Computed values

We ran DFT-r2SCAN on V2Ga in Fmmm and found that its lattice constant a is 4.420 Å, its lattice constant b is 4.423 Å, its lattice constant c is 8.425 Å, its density is 6.921 g/cm³, its mean distance to the nearest neighbour is 2.569 Å and its mean distance from Ga to its 10 nearest neighbours is 2.681 Å.
We ran DFT-r2SCAN on Zr3PdCu2Al3 in P31m and found that its lattice constant a is 6.586 Å and its lattice constant c is 4.050 Å.
We ran DFT-r2SCAN on substitutional Mg on the Ag site (MgAg) (next to 6 Ag and 3 Se) in CsAg3Se2 in C2/m (on 1 of 18 sublattice sites) and found that its lattice constant a is 16.77 Å, its lattice constant b is 4.453 Å, its lattice constant c is 9.287 Å, its mean distance from the doped site to its 9 nearest neighbours is 2.898 Å and its change in volume per atom is 1.427 %.
We ran DFT-r2SCAN on Hf3Rh2CuGaAl2 in Cm and found that its lattice constant a is 7.207 Å, its lattice constant b is 12.42 Å and its lattice constant c is 3.313 Å.
We ran DFT-r2SCAN on Cs3NaMo2O8 in P-3m1 and found that its lattice constant a is 6.338 Å and its lattice constant c is 8.239 Å. Experimentally, Cs3NaMo2O8 (P-3m1) has a = 6.344, c = 8.219 Å (powder, 295 K, X-ray diffraction).
We ran DFT-r2SCAN on substitutional Se on the P site (SeP) (next to 2 Ga and 2 In) in In3Ga2P2As3 in Cm (on 1 of 6 sublattice sites) and found that its lattice constant a is 13.75 Å, its lattice constant b is 4.180 Å, its lattice constant c is 10.18 Å, its mean distance from the doped site to its 4 nearest neighbours is 2.671 Å and its change in volume per atom is 2.020 %.
When Sr2Au3Ag in Fmmm is calculated with DFT-r2SCAN, the lattice constant a is 7.810 Å, the lattice constant b is 9.521 Å, the lattice constant c is 16.53 Å, the density is 9.448 g/cm³, the mean distance to the nearest neighbour is 2.941 Å and the mean distance from Sr to its 12 nearest neighbours is 3.374 Å.
We ran DFT-r2SCAN on Ca2TaIr4Si3 in P-4m2 and found that its lattice constant a is 4.106 Å and its lattice constant c is 10.42 Å.
We ran DFT-r2SCAN on MoAl5 in R-3c and found that its lattice constant a is 4.902 Å and its lattice constant c is 26.21 Å. In the lab, MoAl5 (R-3c) shows a = 4.951, c = 26.23 Å (diffraction).
When substitutional Sb on the Mo site (SbMo) in δ1-molybdenum mononitride (with 25% antimony) is calculated with DFT-r2SCAN, the lattice constant a is 2.947 Å, the lattice constant c is 2.953 Å, the mean distance from the doped site to its 6 nearest neighbours is 2.352 Å and the change in volume per atom is 11.31 %.
When substitutional Se on the Si site (SeSi) (site 1 of 2) in two-layer pseudowollastonite (calcium metasilicate) in C2/c (on 1 of 6 sublattice sites) is calculated with DFT-HSE06, the lattice constant a is 11.81 Å, the lattice constant b is 6.691 Å, the lattice constant c is 10.89 Å, the mean distance from the doped site to its 4 nearest neighbours is 1.802 Å and the change in volume per atom is 0.726 %.
We ran DFT-PBEsol on substitutional Pd on the Ni site (PdNi) (site 4 of 4) in RuCo7Ni4 in P3m1 (with 8.33% palladium) and found that its lattice constant a is 2.500 Å, its lattice constant c is 23.99 Å, its mean distance from the doped site to its 12 nearest neighbours is 2.517 Å and its change in volume per atom is 1.160 %.
We ran DFT-r2SCAN on Ge substituting for Au in B11 TiAu in P4/nmm (1 in 16) and found that its lattice constant a is 3.330 Å, its lattice constant c is 6.060 Å, its mean distance from the doped site to its 14 nearest neighbours is 2.992 Å and its change in volume per atom is -0.199 %.
We ran DFT-HSE06 on Se substituting for O in KNaZnO2 in C2/c (12.5% Se) and found that its lattice constant a is 7.076 Å, its lattice constant b is 10.29 Å, its lattice constant c is 5.562 Å, its mean distance from the doped site to its 4 nearest neighbours is 2.607 Å and its change in volume per atom is 10.18 %.
We ran DFT-r2SCAN on substitutional Pt on the Ir site (PtIr) in SrRu2IrGa4 in R-3m (on 1 of 4 sublattice sites) and found that its lattice constant a is 4.221 Å, its lattice constant c is 27.76 Å, its mean distance from the doped site to its 8 nearest neighbours is 2.624 Å and its change in volume per atom is 0.152 %.
When Ti3WAl2C2 in P3m1 is calculated with DFT-r2SCAN, the lattice constant a is 3.028 Å, the lattice constant c is 13.65 Å, the density is 6.210 g/cm³, the mean distance to the nearest neighbour is 2.280 Å and the shortest distance between two atoms is 2.089 Å.
When substitutional Sn on the In site (SnIn) (site 3 of 5) in ordered In0.625Ga0.375P in Cm (on 1 of 15 sublattice sites) is calculated with DFT-r2SCAN, the lattice constant a is 7.050 Å, the lattice constant b is 4.069 Å, the lattice constant c is 26.68 Å, the mean distance from the doped site to its 4 nearest neighbours is 2.539 Å and the change in volume per atom is 0.651 %.
We ran DFT-r2SCAN on substitutional Sn on the Ga site (SnGa) (site 2 of 2) in ordered Ga0.8Al0.2As in Cm (on 1 of 12 sublattice sites) and found that its lattice constant a is 6.987 Å, its lattice constant b is 20.24 Å, its lattice constant c is 4.044 Å, its mean distance from the doped site to its 4 nearest neighbours is 2.637 Å and its change in volume per atom is 2.840 %.
We ran DFT-r2SCAN on substitutional Ge on the B site (GeB) (next to 3 P and 1 Sb) in B3P2Sb in Imm2 (on 1 of 27 sublattice sites) and found that its lattice constant a is 3.395 Å, its lattice constant b is 10.15 Å, its lattice constant c is 4.806 Å, its mean distance from the doped site to its 4 nearest neighbours is 2.313 Å and its change in volume per atom is 2.076 %.
We ran DFT-r2SCAN on substitutional Ag on the Pd site (AgPd) (13-fold site) in Pd2Bi in P-62m (on 1 of 18 sublattice sites) and found that its lattice constant a is 7.734 Å, its lattice constant c is 3.306 Å, its mean distance from the doped site to its 13 nearest neighbours is 3.079 Å and its change in volume per atom is 1.254 %.
When substitutional Ag on the Mg site (Ag_{Mg}) (site 2 of 2) in magnesium orthovanadate in Cmce (on 1 of 6 sublattice sites) is calculated with DFT-r2SCAN, the lattice constant a is 6.049 Å, the lattice constant b is 11.54 Å, the lattice constant c is 8.449 Å, the mean distance from the doped site to its 6 nearest neighbours is 2.240 Å and the change in volume per atom is 3.117 %.
When YMn6Ge6 in P6/mmm is calculated with DFT-r2SCAN, the lattice constant a is 5.164 Å, the lattice constant c is 8.184 Å, the density is 7.505 g/cm³, the mean distance to the nearest neighbour is 2.550 Å and the shortest distance between two atoms is 2.518 Å. As measured, it has a = 5.233, c = 8.153 Å.
We ran DFT-r2SCAN on substitutional In on the Ti site (InTi) in NiAs-type titanium monoselenide (on 1 of 18 sublattice sites) and found that its lattice constant a is 3.446 Å, its lattice constant c is 6.847 Å, its mean distance from the doped site to its 6 nearest neighbours is 2.855 Å and its change in volume per atom is 2.618 %.
When substitutional Ca on the Sr site (CaSr) (8-fold site) in Sr3Mg4La in P4/mmm (on 1 of 12 sublattice sites) is calculated with DFT-r2SCAN, the lattice constant a is 4.116 Å, the lattice constant c is 16.53 Å, the mean distance from the doped site to its 8 nearest neighbours is 3.477 Å and the change in volume per atom is -0.957 %.